DFT results

tetragonal CoNiCu in P4mm; MACE-MPA-0 (machine-learned potential); second-order elastic constant C44: 120.0 GPa; Voigt-Reuss-Hill Poisson ratio ν_VRH: 0.305; longitudinal acoustic velocity (polycrystalline average): 5.734 km s⁻¹; shear sound speed (polycrystalline): 3.039 km s⁻¹; Debye characteristic temperature from elastic data: 450.7 K
rhombohedral Sc₄Rh₂Ga in R3̄m; PET-MAD-S 1.6 (machine-learned potential); second-order elastic constant C44: 50.34 GPa; Voigt-Reuss-Hill Poisson ratio ν_VRH: 0.322; longitudinal acoustic velocity (polycrystalline average): 5.195 km s⁻¹; shear sound speed (polycrystalline): 2.664 km s⁻¹; Debye characteristic temperature from elastic data: 332.4 K
Ca3PClI2 in P4/mmm; HSE06; second-order elastic constant C44: 15.81 GPa; Voigt-Reuss-Hill Poisson ratio ν_VRH: 0.234; longitudinal acoustic velocity (polycrystalline average): 4.455 km s⁻¹; shear sound speed (polycrystalline): 2.626 km s⁻¹; Debye characteristic temperature from elastic data: 274.1 K
scheelite-type strontium tungsten oxide; r2SCAN; second-order elastic constant C44: 34.85 GPa; Voigt-Reuss-Hill Poisson ratio ν_VRH: 0.293; longitudinal acoustic velocity (polycrystalline average): 4.394 km s⁻¹; shear sound speed (polycrystalline): 2.377 km s⁻¹; Debye characteristic temperature from elastic data: 322.0 K
geikielite (magnesium titanium trioxide); rigid-ion Morse (force field); second-order elastic constant C44: 56.65 GPa; Voigt-Reuss-Hill Poisson ratio ν_VRH: 0.293; longitudinal acoustic velocity (polycrystalline average): 8.454 km s⁻¹; shear sound speed (polycrystalline): 4.571 km s⁻¹; Debye characteristic temperature from elastic data: 692.1 K [measured: longitudinal speed of sound 8.38 km/s (ilmenite structure, polycrystal), transverse speed of sound 4.49 km/s (ilmenite structure, polycrystal), Debye temperature 687 K (from elastic constants, from the density and sound velocities measured by Liebermann)]
hexagonal Sc₆MnBi₂ in P6̄2m; SevenNet-l3i5 (machine-learned potential); second-order elastic constant C44: 27.69 GPa; Voigt-Reuss-Hill Poisson ratio ν_VRH: 0.321
tetragonal ordered Cs₀.₅Rb₀.₅CaBi in P4mm; r2SCAN; second-order elastic constant C44: 5.13 GPa; Voigt-Reuss-Hill Poisson ratio ν_VRH: 0.283; longitudinal acoustic velocity (polycrystalline average): 2.536 km s⁻¹; shear sound speed (polycrystalline): 1.395 km s⁻¹; Debye characteristic temperature from elastic data: 130.7 K
tetragonal BaMgCu in P4/nmm; PET-OMat-S (machine-learned potential); second-order elastic constant C44: 9.45 GPa; Voigt-Reuss-Hill Poisson ratio ν_VRH: 0.285; longitudinal acoustic velocity (polycrystalline average): 2.885 km s⁻¹; shear sound speed (polycrystalline): 1.581 km s⁻¹; Debye characteristic temperature from elastic data: 167.5 K
Pb6STe5 in P-3m1; PET-OMat-S (machine-learned potential); second-order elastic constant C44: 31.66 GPa; Voigt-Reuss-Hill Poisson ratio ν_VRH: 0.290; longitudinal acoustic velocity (polycrystalline average): 2.868 km s⁻¹; shear sound speed (polycrystalline): 1.560 km s⁻¹; Debye characteristic temperature from elastic data: 160.0 K
tetragonal Hf₂WSi₂ in P4/mbm; SevenNet-l3i5 (machine-learned potential); second-order elastic constant C44: 86.65 GPa; Voigt-Reuss-Hill Poisson ratio ν_VRH: 0.315; longitudinal acoustic velocity (polycrystalline average): 4.726 km s⁻¹; shear sound speed (polycrystalline): 2.455 km s⁻¹; Debye characteristic temperature from elastic data: 319.5 K
cubic TiFeIrGa in F4̄3m; PBEsol; second-order elastic constant C44: 127.7 GPa; Voigt-Reuss-Hill Poisson ratio ν_VRH: 0.289; longitudinal acoustic velocity (polycrystalline average): 5.800 km s⁻¹; shear sound speed (polycrystalline): 3.159 km s⁻¹; Debye characteristic temperature from elastic data: 445.9 K
hexagonal Hf₂Mn₃Ge in P6₃/mmc; r2SCAN (remark: doubtful: the cell is unstable against strain in DFT); second-order elastic constant C44: 87.19 GPa; Voigt-Reuss-Hill Poisson ratio ν_VRH: -0.073; longitudinal acoustic velocity (polycrystalline average): 3.959 km s⁻¹; shear sound speed (polycrystalline): 2.893 km s⁻¹; Debye characteristic temperature from elastic data: 368.1 K
tetragonal SrAgF₄ in I4/mcm; SevenNet-l3i5 (machine-learned potential); second-order elastic constant C44: 21.62 GPa; maximum zone-centre phonon frequency ω_max of the modelled cell: 391.1 cm⁻¹; Voigt-Reuss-Hill Poisson ratio ν_VRH: 0.327; longitudinal acoustic velocity (polycrystalline average): 4.230 km s⁻¹; shear sound speed (polycrystalline): 2.147 km s⁻¹; Debye characteristic temperature from elastic data: 283.8 K
tetragonal SrCa₂Ga₂ in I4/mmm; PET-MAD-S 1.6 (machine-learned potential); second-order elastic constant C44: 16.19 GPa; Voigt-Reuss-Hill Poisson ratio ν_VRH: 0.288; longitudinal acoustic velocity (polycrystalline average): 4.031 km s⁻¹; shear sound speed (polycrystalline): 2.198 km s⁻¹; Debye characteristic temperature from elastic data: 232.5 K
Mn3Ge2 in R-3m; r2SCAN (remark: doubtful); second-order elastic constant C44: 61.96 GPa; Voigt-Reuss-Hill Poisson ratio ν_VRH: 0.252; longitudinal acoustic velocity (polycrystalline average): 5.497 km s⁻¹; shear sound speed (polycrystalline): 3.163 km s⁻¹; Debye characteristic temperature from elastic data: 425.7 K
rhombohedral Cu₂Ni₃Ge₂ in R3̄m; MACE-MPA-0 (machine-learned potential); second-order elastic constant C44: 34.30 GPa; Voigt-Reuss-Hill Poisson ratio ν_VRH: 0.365; longitudinal acoustic velocity (polycrystalline average): 4.800 km s⁻¹; shear sound speed (polycrystalline): 2.212 km s⁻¹; Debye characteristic temperature from elastic data: 318.8 K
tetragonal Cr₂Co in I4/mmm; MACE-MPA-0 (machine-learned potential); second-order elastic constant C44: 75.97 GPa; Voigt-Reuss-Hill Poisson ratio ν_VRH: 0.372; longitudinal acoustic velocity (polycrystalline average): 5.544 km s⁻¹; shear sound speed (polycrystalline): 2.503 km s⁻¹; Debye characteristic temperature from elastic data: 377.4 K
KIrF6 in R-3m; SevenNet-0 (machine-learned potential); second-order elastic constant C44: 4.66 GPa; Voigt-Reuss-Hill Poisson ratio ν_VRH: 0.403; longitudinal acoustic velocity (polycrystalline average): 2.179 km s⁻¹; shear sound speed (polycrystalline): 0.879 km s⁻¹; Debye characteristic temperature from elastic data: 117.3 K
tetragonal Au₆CuIn₂ in P4₂/mnm; PET-OMat-S (machine-learned potential); second-order elastic constant C44: 26.99 GPa; Voigt-Reuss-Hill Poisson ratio ν_VRH: 0.425; longitudinal acoustic velocity (polycrystalline average): 2.948 km s⁻¹; shear sound speed (polycrystalline): 1.065 km s⁻¹; Debye characteristic temperature from elastic data: 137.0 K
trigonal Cu₂SnP₂ in P3̄m1; SevenNet-0 (machine-learned potential); second-order elastic constant C44: 25.84 GPa; Voigt-Reuss-Hill Poisson ratio ν_VRH: 0.375; longitudinal acoustic velocity (polycrystalline average): 5.003 km s⁻¹; shear sound speed (polycrystalline): 2.238 km s⁻¹; Debye characteristic temperature from elastic data: 290.9 K
tetragonal cadmium(II) selenide in P4₂/mnm; Stillinger-Weber (force field); second-order elastic constant C44: 24.73 GPa; Voigt-Reuss-Hill Poisson ratio ν_VRH: 0.299 [measured: CdSe (P63mc): Poisson's ratio 0.38 (polycrystal, 295 K, from pulse-echo speeds of sound)]
rhombohedral ordered Cd₀.₂Zn₀.₈Se₀.₈Te₀.₂ in R3m; Stillinger-Weber (force field); second-order elastic constant C44: 22.73 GPa; Voigt-Reuss-Hill Poisson ratio ν_VRH: 0.314; longitudinal acoustic velocity (polycrystalline average): 4.413 km s⁻¹; shear sound speed (polycrystalline): 2.297 km s⁻¹; Debye characteristic temperature from elastic data: 262.6 K
hexagonal TaCu₂ in P6/mmm; EAM (force field); second-order elastic constant C44: 35.53 GPa; Voigt-Reuss-Hill Poisson ratio ν_VRH: 0.331; longitudinal acoustic velocity (polycrystalline average): 4.088 km s⁻¹; shear sound speed (polycrystalline): 2.057 km s⁻¹; Debye characteristic temperature from elastic data: 286.9 K
tetragonal In₄GaAs₄N in I4/m; PET-MAD-S 1.6 (machine-learned potential); second-order elastic constant C44: 41.32 GPa; maximum zone-centre phonon frequency ω_max of the modelled cell: 381.8 cm⁻¹; Voigt-Reuss-Hill Poisson ratio ν_VRH: 0.249; longitudinal acoustic velocity (polycrystalline average): 4.292 km s⁻¹; shear sound speed (polycrystalline): 2.482 km s⁻¹; Debye characteristic temperature from elastic data: 301.2 K